{"formula": "hcp Cd", "sg": "P63/mmc", "xc": "r2SCAN+D3(BJ)", "bulk modulus [GPa]": 55, "experiment": "bulk modulus 47.1 GPa"}
{"formula": "Ba₂TiO₄", "sg": "I4/mmm, no. 139", "case": "keeping the Ba₂HfO₄ lattice", "xc": "optB88-vdW", "elastic constant C33 [GPa]": 110.0, "elastic constant C44 [GPa]": 52.93}
{"formula": "Cd₅S₃Se₂", "sg": "Cm, no. 8", "case": "+1.5% equibiaxial strain in (001)", "xc": "GGA-PBE", "electron effective mass [m_e]": 0.09}
{"formula": "FeSe", "sg": "Cmme, no. 67", "case": "+1% equibiaxial strain in (001)", "xc": "rev-vdW-DF2", "lattice constant a [Å]": 5.137, "lattice constant b [Å]": 5.231, "lattice constant c [Å]": 5.514, "density [g/cm³]": 6.043, "mean distance to the nearest neighbour [Å]": 2.333, "shortest distance from Fe to its first shell of neighbours [Å]": 2.333, "experiment": "FeSe (Cmme): a = 5.309, b = 5.331, c = 5.487 Å (50 K, neutron powder diffraction, on the paper's own axes); unstrained FeSe (P4/nmm): density 6.7 g/cm³ (300 K)"}
{"formula": "Ga₃P₂As", "sg": "I-4m2, no. 119", "case": "keeping the In₃P₂As lattice", "xc": "PBE0", "theoretical band gap [eV]": 0.5}
{"formula": "Mn₃Fe₃GaGe", "sg": "P4mm, no. 99", "case": "+2.25% (001) biaxial strain, out-of-plane dimension fixed", "xc": "GGA-PBE", "mean distance to the nearest neighbour [Å]": 2.601, "shortest distance from Mn to its first shell of neighbours [Å]": 2.608, "longest distance from Mn to its first shell of neighbours [Å]": 2.632}
{"formula": "3R-WS₂", "sg": "R3m, no. 160", "case": "+2% (10-10) biaxial strain, out-of-plane dimension fixed", "xc": "GFN1-xTB (tight binding)", "energy relative to the unstrained cell [meV/atom]": 6.110, "mean in-plane stress, positive in tension [GPa]": 2.723}
{"formula": "Al₂CO", "sg": "P-6m2, no. 187", "xc": "LDA", "formation energy [eV/atom]": -1.4}
{"formula": "Ag₂ZnO₂", "sg": "P2₁/c, no. 14", "case": "+2% (100) biaxial strain, out-of-plane dimension fixed", "xc": "PET-OMat-S (machine-learned potential)", "energy relative to the unstrained cell [meV/atom]": 6.740, "mean in-plane stress, positive in tension [GPa]": 3.430}
{"formula": "Pb₃SO₆", "case": "sheet", "xc": "GGA-PBE", "hole mass (harmonic mean over directions) [m_e]": 1.235}
{"formula": "NiSi", "sg": "Pmmn, no. 59", "case": "uniaxial strain ε = +2.4% along [010]", "xc": "GGA-PBEsol", "density of states within about 0.2 eV of the Fermi level [states/eV per atom]": 0.272, "mean Fermi velocity [10⁵ m/s]": 5.658, "energy relative to the unstrained cell [meV/atom]": 1.581, "uniaxial stress, positive in tension [GPa]": 1.940}
{"formula": "NiAs-type PtBi", "xc": "LDA", "density of states within about 0.2 eV of the Fermi level [states/eV per atom]": 0.447, "mean Fermi velocity [10⁵ m/s]": 9.111}
{"formula": "B3 ZrC", "xc": "PET-OMat-S (machine-learned potential)", "volume [Å³/atom]": 17, "experiment": "ZrC (Fm-3m): volume 12.98 Å³/atom (298 K, diffraction)"}
{"formula": "SrAl2ZrO6", "sg": "R32", "xc": "SevenNet-0 (machine-learned potential)", "volume [Å³/atom]": 10}
{"formula": "Zn₅HgSTe₅", "sg": "Cm, no. 8", "case": "keeping the Cd₅HgSTe₅ lattice", "xc": "GGA-PBEsol", "mean distance to the nearest neighbour [Å]": 2.689, "mean distance from the Zn site to its 4 nearest neighbours [Å]": 2.749}
{"formula": "NbTi₂Ni₂Si₃", "sg": "Pm, no. 6", "xc": "LDA", "remark": "doubtful: it includes the strain energy of another functional's geometry", "formation energy [eV/atom]": -0.5}